First-principles data

[r2SCAN+U] orthorhombic AmCoCu₂Ba₂O₇ (space group Pmmm): Cu magnetic moment = -0.15 Bohr magnetons, Co magnetic moment = 2.00 Bohr magnetons, Am magnetic moment = 5.20 Bohr magnetons
[r2SCAN meta-GGA] YMnNiGe2 (space group I-4m2): Y magnetic moment = 0.04 Bohr magnetons, Mn magnetic moment = 3.53 Bohr magnetons, Ni magnetic moment = 0.40 Bohr magnetons, Ge magnetic moment = -0.04 Bohr magnetons
[r2SCAN+U] double perovskite OsNiBa₂O₆: Ni magnetic moment = 1.75 Bohr magnetons, Os magnetic moment = 0.91 Bohr magnetons, O magnetic moment = 0.11 Bohr magnetons [measured: ordered moment 2.13 μB (for Ni, 5 K, neutron powder diffraction in 45 kOe), ordered moment 0.3 μB (for Os, 5 K, neutron powder diffraction in zero field)]
[r2SCAN meta-GGA] tetragonal GaPtFe₂ (space group P4/mmm): Fe magnetic moment = 2.94 Bohr magnetons, Pt magnetic moment = 0.13 Bohr magnetons, Ga magnetic moment = -0.11 Bohr magnetons
[r2SCAN+U] Li6V2OF11 (space group P1): O magnetic moment = -0.13 Bohr magnetons
[r2SCAN meta-GGA] hexagonal Ni₃MnMg₂ (space group P6₃/mmc): Mg magnetic moment = -0.07 Bohr magnetons, Mn magnetic moment = 3.44 Bohr magnetons, Ni magnetic moment = 0.28 Bohr magnetons
[r2SCAN meta-GGA] trigonal PtMnAcO₆ (space group P312): Mn magnetic moment = 2.40 Bohr magnetons, Pt magnetic moment = -0.26 Bohr magnetons, O magnetic moment = -0.06 Bohr magnetons
[r2SCAN+U] rhombohedral InNi₃Rb₂F₁₂ (space group R-3m): Ni magnetic moment = 1.53 Bohr magnetons
[r2SCAN meta-GGA] Y3Fe2Co6Ni (space group R-3m): Fe magnetic moment = 2.83 Bohr magnetons, Co magnetic moment = 1.65 Bohr magnetons, Ni magnetic moment = 0.57 Bohr magnetons
[r2SCAN+U] monoclinic MnMgNa₂F₆ (space group P2₁/c): Mn magnetic moment = 4.25 Bohr magnetons
[r2SCAN+U] monoclinic RhNi₂Ag₂O₆ (space group C2/m): Ag magnetic moment = -0.08 Bohr magnetons, Ni magnetic moment = 1.20 Bohr magnetons, Rh magnetic moment = -0.50 Bohr magnetons
[r2SCAN+U] monoclinic PdCuPbF₆ (space group C2): Cu magnetic moment = 0.80 Bohr magnetons
[r2SCAN meta-GGA] hexagonal SnFeMg₁₄ (space group P-6m2): Fe magnetic moment = 3.19 Bohr magnetons
[r2SCAN meta-GGA] monoclinic Ir₂Rh₃Ni₃ (space group C2/m): Ir magnetic moment = 0.24 Bohr magnetons
[r2SCAN+rVV10] C10H12CuN8S2 (space group P21/c): Cu magnetic moment = 0.67 Bohr magnetons
[r2SCAN meta-GGA] tetragonal GaCoPt₂ (space group I4/mmm): Pt magnetic moment = 0.15 Bohr magnetons, Co magnetic moment = 2.04 Bohr magnetons, Ga magnetic moment = -0.03 Bohr magnetons
[r2SCAN meta-GGA] monoclinic Cu₃Pt₄Ni₂ (space group C2/m): Ni magnetic moment = 0.98 Bohr magnetons
[r2SCAN meta-GGA] orthorhombic ZnCo₃Mn₂ (space group Cmmm): Mn magnetic moment = 3.25 Bohr magnetons, Zn magnetic moment = -0.07 Bohr magnetons
[r2SCAN meta-GGA] rhombohedral Pt₂PdNi₆Ca₃ (space group R-3m): Ni magnetic moment = 0.55 Bohr magnetons, Pd magnetic moment = 0.05 Bohr magnetons, Pt magnetic moment = 0.17 Bohr magnetons
[r2SCAN+U+rVV10] monoclinic TiCaKBr₆ (space group C2/c): Ti magnetic moment = 0.89 Bohr magnetons
[r2SCAN+U] trigonal MoNpCrO₆ (space group P-31c): Cr magnetic moment = 2.39 Bohr magnetons, Np magnetic moment = 1.41 Bohr magnetons, Mo magnetic moment = 1.73 Bohr magnetons, O magnetic moment = -0.06 Bohr magnetons
[r2SCAN meta-GGA] tetragonal Zn₈Co₄Zr (space group I4/mmm): Zr magnetic moment = 0.20 Bohr magnetons, Co magnetic moment = 1.56 Bohr magnetons
[r2SCAN meta-GGA] rhombohedral PtBa₂Li₂O₆ (space group R-3m): Pt magnetic moment = 0.61 Bohr magnetons, O magnetic moment = 0.17 Bohr magnetons
[r2SCAN meta-GGA] NaCu2F8 (space group C2/m): Cu magnetic moment = 0.30 Bohr magnetons